Within HISS, a two-dimensional crystal of monoclinic Mo₅S₆Se₄ (space group Cm, No. 8) (2L) is found to have a calculated minimum direct energy gap of 2.018 eV.
Within HSE06, trigonal CsCdTlCl₆ (space group P312, No. 149) is found to have a calculated minimum direct energy gap of 3.780 eV.
Within r2SCAN+D3(BJ), monoclinic Al₂Si₂O₇ (space group C2/m, No. 12) is found to have a calculated minimum direct energy gap of 6.297 eV.
In experiments on bulk LiLuF4 (scheelite, I41/a), the band gap is 11.0 eV. A (001)-oriented surface of tetragonal lithium lutetium fluoride (LiLuF₄) (space group I4₁/a, No. 88) (10.5 Å thick layer) was studied in PBEsol, where its calculated minimum direct energy gap equals 6.659 eV.
Within HSE06, monoclinic Sr₅S₄Se (100) (space group C2/m, No. 12) (6.1 Å thick layer) is found to have a calculated minimum direct energy gap of 1.358 eV.
A sheet of Cu2CrSe4 (space group I-42m) (3 layers) was studied in LDA (remark: doubtful: the gap is so narrow that the bands may be crossed or inverted), where its calculated minimum direct energy gap equals 0.408 eV.
Within r2SCAN, rhombohedral Ra₂AsI (11-20) (space group R-3m, No. 166) (9.8 Å thick layer) is found to have a calculated minimum direct energy gap of 1.156 eV.
Within WC, a two-dimensional crystal of monoclinic Mo₂SeTe₃ (space group P2/m, No. 10) (thickness 1 layer) is found to have a calculated minimum direct energy gap of 1.161 eV.
Within r2SCAN, Pb4SnS3Se2 (space group Imm2) is found to have a calculated minimum direct energy gap of 0.379 eV.
Within HSE06, monoclinic Hg₅S₃Se₂ (100) (space group C2, No. 5) (4.7 Å thick layer) is found to have a calculated minimum direct energy gap of 3.130 eV.
The (110) surface of TlPS3 (space group Immm) (10.2 Å film) was studied in HSE06, where its calculated minimum direct energy gap equals 2.986 eV.
Within HSE06, orthorhombic MgZn₂S₂Te (100) (space group Imm2, No. 44) (6.0 Å thick layer) is found to have a calculated minimum direct energy gap of 2.510 eV.
The (001) surface of Pb2SO4F2 (space group C2/c) (12.3 Å film) was studied in PBEsol, where its calculated minimum direct energy gap equals 3.838 eV.
Measurements on bulk Ga2SeTe2 (defect zincblende with ordered vacancy planes, F-43m) find a band gap of 1.22 eV (optical transmission and reflectance). monoclinic Ga₂SeTe₂ (010) (space group Cc, No. 9) (10.5 Å thick layer) was studied in HISS, where its calculated minimum direct energy gap equals 1.661 eV.
Within HSE06, cubic Ti₆In₂O (space group Fm-3m, No. 225) is found to have a calculated minimum direct energy gap of 0.408 eV.
Within PBEsol, orthorhombic SrHN (space group Cmcm, No. 63) is found to have a calculated minimum direct energy gap of 1.181 eV.
Within rVV10, a two-dimensional crystal of monoclinic Sb₂SSeI₂ (space group Pm, No. 6) (2L) is found to have a calculated minimum direct energy gap of 1.406 eV.
Within HISS+SOC, monoclinic Ba₄GeBr₄ (001) (space group C2/m, No. 12) (10.0 Å thick layer) is found to have a calculated minimum direct energy gap of 1.157 eV.
A slab model of the (11-20) surface of MgTi₃O₆ (roughly 8 angstroms thick, using the ordered phase's crystallographic axes, outermost oxygen atoms replaced by selenium) was studied in HISS, where its calculated minimum direct energy gap equals 1.149 eV.
Within MS-PBEl, orthorhombic CaAg₂SiSe₄ (100) (space group I222, No. 23) (7.0 Å thick layer) (remark: doubtful: the cells may differ in a second way, such as a distortion that only some of them made, so their differences needn't come from the stated change) is found to have a calculated minimum direct energy gap of 1.389 eV.
Within LDA, a sheet of CdGeBr4 (space group C2/m) (1 layer) is found to have a calculated minimum direct energy gap of 3.005 eV.
tetragonal TaVO₅ (100) (space group P4/n, No. 85) (13.6 Å thick layer) was studied in sX-LDA, where its calculated minimum direct energy gap equals 3.137 eV.
Within HSE06, hexagonal LaPdAs (11-20) (space group P6₃/mmc, No. 194) (6.5 Å thick layer) is found to have a calculated minimum direct energy gap of 0.353 eV.
Within rVV10, a two-dimensional crystal of orthorhombic InGaS₂Se (space group Cmc2₁, No. 36) (2L) is found to have a calculated minimum direct energy gap of 1.358 eV.